Calculated properties

Crystal	Theory	K_0 [GPa]	measured
rock-salt PbSe	DFT-r2SCAN	52	bulk modulus = 54.1 GPa